BiInSe3 (C2/m), sheet, 1 layer by DFT-LDA -> enthalpy of formation -0.4 eV atom⁻¹
ZnCd$_4$MgSeS$_5$ (Pm) by DFT-LDA -> enthalpy of formation -0.8 eV atom⁻¹
tetragonal Ni$_2$BaAs$_2$ (I4/mmm) by DFT (PBEsol) -> enthalpy of formation -0.7 eV atom⁻¹
Al$_5$AsP$_2$Sb$_2$ (P1) by DFT (PBE) -> enthalpy of formation -0.4 eV atom⁻¹
ordered In$_{0.2}$Ga$_{0.8}$As (R3m) by r2SCAN meta-GGA (remark: doubtful: it includes the strain energy of another functional's geometry) -> enthalpy of formation -0.4 eV atom⁻¹
Mn$_4$VTi$_3$B$_4$ (Amm2) by SevenNet-l3i5 (machine-learned potential) -> enthalpy of formation -0.5 eV atom⁻¹
ordered Sb$_2$Se$_{0.5}$Te$_{2.5}$ (C2/m), 2D form, 1 layer by r2SCAN meta-GGA (remark: doubtful: it includes the strain energy of another functional's geometry) -> enthalpy of formation -0.1 eV atom⁻¹
gamma-SnF$_2$ by DFT (PBE) (remark: doubtful: it includes the strain energy of another functional's geometry) -> enthalpy of formation -2.2 eV atom⁻¹ [measured: SnF2 (monoclinic, C2/c): formation enthalpy -649 kJ/mol]
Nb$_2$MgPb$_3$O$_9$ (P-3m1) by r2SCAN+rVV10 -> enthalpy of formation -2.3 eV atom⁻¹
orthorhombic BaCl$_2$ (Pnma) by rSCAN (remark: doubtful: it includes the strain energy of another functional's geometry) -> enthalpy of formation -2.9 eV atom⁻¹ [measured: formation enthalpy -858.5 kJ/mol, or -2.966 eV/atom (298 K, experimental value from the JANAF tables)]
Si4C (I-4m2) by r2SCAN meta-GGA (remark: doubtful: it includes the strain energy of another functional's geometry) -> enthalpy of formation 0.2 eV atom⁻¹
ferroelectric NaNO$_2$ by MS2 (remark: doubtful: it includes the strain energy of another functional's geometry) -> enthalpy of formation -0.9 eV atom⁻¹ [measured: formation enthalpy -359 kJ/mol (rhombic, 298 K)]
Lu3ScOs8 (P3m1) by PET-OMat-S (machine-learned potential) -> enthalpy of formation -0.4 eV atom⁻¹
BaSrPb6 (Fm-3m) by PBE+D3(BJ) -> enthalpy of formation -0.4 eV atom⁻¹
Sn2S3Te (Pm) by r2SCAN meta-GGA (remark: doubtful: it includes the strain energy of another functional's geometry) -> enthalpy of formation -0.4 eV atom⁻¹
BiSnSbTe$_4$ (R3m) by DFT-LDA -> enthalpy of formation -0.2 eV atom⁻¹